With GGA-PBE, we obtain for WMoN2 (Pmm2) (+4.5% biaxial strain in the (010) plane) a unit-cell edge length a of 3.000 angstrom, a unit-cell edge length b of 2.803 angstrom, a unit cell dimension c of 5.204 angstrom, a density of 11.68 g cm⁻³, an average distance from each atom to its closest neighbor of 2.206 angstrom and a shortest N–neighbor distance in the first coordination shell of 2.185 angstrom.
With GGA-PBE, we obtain for AlFe2Tb (P-3m1) a unit-cell edge length a of 5.301 angstrom and a unit cell dimension c of 16.29 angstrom.
With GGA-PBEsol, we obtain for Cl6Cs2Hf (Fm-3m) a unit-cell edge length a of 10.33 angstrom, a density of 3.955 g cm⁻³, an average distance from each atom to its closest neighbor of 2.710 angstrom, a shortest Hf–neighbor distance in the first coordination shell of 2.439 angstrom and a longest Hf–X distance (X = first-shell neighbor) of 2.439 angstrom. In the lab, it shows a = 10.421 Å (300 K, powder X-ray diffraction) and a density of 3.9 g/cm³ (single crystal).
With GGA-PBE, we obtain for AlLiO6Zr2 (Pmm2) a unit-cell edge length a of 3.470 angstrom, a unit-cell edge length b of 9.347 angstrom, a unit cell dimension c of 4.050 angstrom, a density of 3.949 g cm⁻³ and an average distance from each atom to its closest neighbor of 1.984 angstrom.
Calculations on CdSb (Pbca) (+1.5% biaxial strain in the (001) plane) with DFT-LDA yield a unit-cell edge length a of 6.484 angstrom, a unit-cell edge length b of 8.280 angstrom, a unit cell dimension c of 8.357 angstrom, a density of 6.934 g cm⁻³, an average distance from each atom to its closest neighbor of 2.789 angstrom and a shortest Cd–neighbor distance in the first coordination shell of 2.789 angstrom. Experiment gives CdSb (Pbca) a = 6.471 Å (286 K, on the paper's own axes). Experiment gives unstrained CdSb (Pbca) a density of 6.92 g/cm³ (300 K).
Calculations on Ge2Se8SiZr (Imm2) (at 4 GPa) with r2SCAN meta-GGA yield a unit-cell edge length a of 8.461 angstrom, a unit-cell edge length b of 8.469 angstrom, a unit cell dimension c of 7.549 angstrom, a density of 5.503 g cm⁻³, an average distance from each atom to its closest neighbor of 2.475 angstrom and an average of the 3 shortest interatomic distances from the Se site of 2.534 angstrom.
Calculations on HfSe4Ta (P2/m) with PBE+D3(BJ) yield a unit-cell edge length a of 6.078 angstrom, a unit-cell edge length b of 3.561 angstrom, a unit cell dimension c of 6.193 angstrom, a density of 8.366 g cm⁻³, an average distance from each atom to its closest neighbor of 2.613 angstrom and a β (conventional cell) of 90.10 deg.
Calculations on SnSi5C6 (P3m1) with GGA-PBE yield a unit-cell edge length a of 3.177 angstrom, a unit cell dimension c of 15.68 angstrom, a density of 4.014 g cm⁻³, an average distance from each atom to its closest neighbor of 1.908 angstrom, a shortest Sn–neighbor distance in the first coordination shell of 2.060 angstrom and a longest Sn–X distance (X = first-shell neighbor) of 2.214 angstrom.
With rVV10, we obtain for ordered SnS0.5Se0.5 (Pmn21) (at 2 GPa) a unit-cell edge length a of 4.127 angstrom, a unit-cell edge length b of 11.47 angstrom, a unit cell dimension c of 4.385 angstrom, a density of 5.575 g cm⁻³, an average distance from each atom to its closest neighbor of 2.732 angstrom and a shortest Se–neighbor distance in the first coordination shell of 2.811 angstrom.
With GGA-PBE, we obtain for Al7BaGeSr (P4mm) a unit-cell edge length a of 4.571 angstrom, a unit cell dimension c of 11.01 angstrom, a density of 3.511 g cm⁻³, an average distance from each atom to its closest neighbor of 2.826 angstrom, a shortest Sr–neighbor distance in the first coordination shell of 3.476 angstrom and a longest Sr–X distance (X = first-shell neighbor) of 3.540 angstrom.
Calculations on ordered Hf0.5Zr0.5O2 (P-4m2) with GGA-PBE yield a unit-cell edge length a of 3.605 angstrom, a unit cell dimension c of 5.255 angstrom, a density of 8.113 g cm⁻³, an average distance from each atom to its closest neighbor of 2.072 angstrom, a shortest O–neighbor distance in the first coordination shell of 2.067 angstrom and a longest O–X distance (X = first-shell neighbor) of 2.077 angstrom.
Calculations on B11 AgTi (P4/nmm) (at 1.5 GPa) with GGA-PBEsol yield a unit-cell edge length a of 2.860 angstrom, a unit cell dimension c of 8.009 angstrom, a density of 7.893 g cm⁻³, an average distance from each atom to its closest neighbor of 2.809 angstrom, a shortest Ti–neighbor distance in the first coordination shell of 2.757 angstrom and a longest Ti–X distance (X = first-shell neighbor) of 2.881 angstrom. Experimentally, AgTi (tP4, P4/nmm) at ambient pressure has a = 4.11 Å.